| Formula | Space group | Case | Theory | Remark | Result | experiment |
|---|---|---|---|---|---|---|
| La5Mn3In2 | I213 | - | GGA-PBE | - | maximum site-projected spin moment 3.050 μB | - |
| Cs4K2Co2O5 | C2/m | - | r2SCAN meta-GGA | - | maximum site-projected spin moment 2.450 μB | - |
| Gd3Co2Sn7 | P-1 | - | PBE+U | - | maximum site-projected spin moment 6.940 μB | - |
| LiAgMnF6 | P-3 | - | r2SCAN meta-GGA | - | maximum site-projected spin moment 2.850 μB | - |
| SrCo3Rh4O12 | Im-3 | - | PBE+U | - | maximum site-projected spin moment 1.920 μB | - |
| CdMn2ZnSe4 | Pm | - | HSE06 hybrid DFT | not the ground state | maximum site-projected spin moment 4.513 μB | - |
| Mn4CdO8 | C2/m | - | revPBE | - | maximum site-projected spin moment 3.780 μB | - |
| RbCd3CoF9 | Cc | - | PBE+U | - | maximum site-projected spin moment 2.800 μB | - |
| CsNiInF6 | Imma | - | PBE+U | - | maximum site-projected spin moment 1.840 μB | - |
| MnTiO2Br2 | Pmm2 | on the lattice of MnZrO2Br2 | rev-vdW-DF2 | - | maximum site-projected spin moment 4.246 μB | - |
| Cr2Nb4C3 | P-3m1 | constrained to the Ta2Nb4C3 lattice | GGA-PBEsol | - | maximum site-projected spin moment 0.000 μB | - |
| V2Ga4O9 | Pbam | - | PBE+U | - | maximum site-projected spin moment 1.910 μB | - |
| Re4SeTe7 | P3m1 | constrained to the W4SeTe7 lattice | rev-vdW-DF2 | - | maximum site-projected spin moment 0.002 μB | - |
| cubic Sr2NiWO6 | - | - | mBJ | - | maximum site-projected spin moment 1.796 μB | Sr2NiWO6 (I4/m): ordered moment = 1.9 μB (for Ni, give or take 0.2, at 1.5 K, by neutron diffraction, on a powder) |
| CaMnAsBi | I4/mmm | - | r2SCAN meta-GGA | - | maximum site-projected spin moment 3.906 μB | - |
| MnCoPtNi | Pmmm | - | GGA-PBEsol | - | maximum site-projected spin moment 2.783 μB | - |
| NbMoO5 | Amm2 | (001)-plane biaxial strain: -2.25%, cell clamped out of plane | GGA-PBEsol | doubtful | maximum site-projected spin moment 0.192 μB | - |
| TiCoBi | F-43m | constrained to the ZrCoBi lattice | GGA-PBEsol | - | maximum site-projected spin moment 0.000 μB | - |
| Li2MnN2 | P-3m1 | +0.75% uniaxial strain along [1-100] | GGA-PBEsol | - | maximum site-projected spin moment 2.497 μB; strain energy 0.433 meV/atom; uniaxial stress (+ tensile, − compressive) 2.236 GPa | - |
| CdNiO2 | Pmmm | - | GGA-PBEsol | - | maximum site-projected spin moment 1.418 μB | - |
| Ba8FeRh4 | Pm-3m | - | GGA-PBE | - | maximum site-projected spin moment 2.820 μB | - |
| MnNiZn2Te4 | Pmm2 | biaxial ε∥ = -2%, (001) plane | GGA-PBE | doubtful | maximum site-projected spin moment 3.998 μB; strain energy 2.188 meV/atom; average in-plane stress (tensile positive) -0.633 GPa | - |
| Li-aegirine (LiFeSi2O6) | C2/c | - | r2SCAN meta-GGA | - | maximum site-projected spin moment 4.180 μB | - |
| Ni7Hg5B3 | Pmma | - | GGA-PBE | - | maximum site-projected spin moment 0.000 μB | - |